| Formula | Space group | System | experiment | Method | Remark | Result |
|---|---|---|---|---|---|---|
| As2 S2 Se1 | - | P_{As} center (site 2 of 2) in a sheet, 1/8 substitution | - | r2SCAN | doubtful | electron affinity 3.56 eV |
| Al3 B2 N5 | R3m | neutral Va_{Al} center (site 2 of 3), simulation box of 40 atoms | - | PBEsol+SOC | - | net spin moment of the cell 0.992 μB; largest spin moment on one atom 0.227 μB; largest orbital moment on one atom, in size 0.001 μB |
| As1 In8 P6 Sb1 | Pm | neutral As_{i} center, simulation box of 32 atoms | - | HSE06 | - | computed widest gap near the Fermi level 0.206 eV; computed gap between filled and empty levels 0.000 eV |
| UPb2 intermetallic | Cmmm | (100) face, d_slab = 6.7 Å | - | r2SCAN | - | magnetic moment 0.66 μB/atom |
| Br1 Cl2 Ru1 | Cc | neutral Va_{Ru} center, vs. pure elements, 32 atoms/cell | - | MACE-MPA-0 (machine-learned potential) | doubtful: it includes the strain energy of another functional's geometry | formation energy 1.24 eV |
| ordered WS1.4Se0.6 | - | Sb_{S} center (site 3 of 7) in a sheet, 1/14 substitution | - | HSE06 | - | ionization potential 5.63 eV |
| TiPd2 intermetallic | - | (001)-cut slab, ~9 Å thick, outermost Pd replaced by Au | - | optB88-vdW | - | density of states within about 0.2 eV of the Fermi level 0.947 states/eV per atom |
| Hf3Ge2 | P4/mbm | Cd substituting for Ge, 1 in 12 | - | SOGGA11 | - | density of states within about 0.4 eV of the Fermi level 0.683 states/eV per atom |
| coesite (silicon(IV) oxide) | C2/c | - | formation enthalpy -907.6 kJ/mol, or -3.136 eV/atom (coesite, 298 K, assessed for consistency with phase equilibria) | mBEEF | doubtful: it includes the strain energy of another functional's geometry | formation energy -3.09 eV/atom |
| Fe3Pt intermetallic | P63/mmc | (0001) face, d_slab = 10.6 Å | - | r2SCAN | - | surface energy 2.00 J/m2 |
| monoclinic CsSnCl3 | P21/c | (001) surface, 7.7 Å film | CsSnCl3 (Pm-3m): electron affinity 3.47 eV (film, IPES aligned with DFT DOS) | HSE06 | - | electron affinity 2.52 eV |
| BaMg2Ag4Zn intermetallic | R-3m | (11-20) face, d_slab = 6.9 Å | - | PET-OMAD-S (machine-learned potential) | - | surface energy 0.71 J/m2 |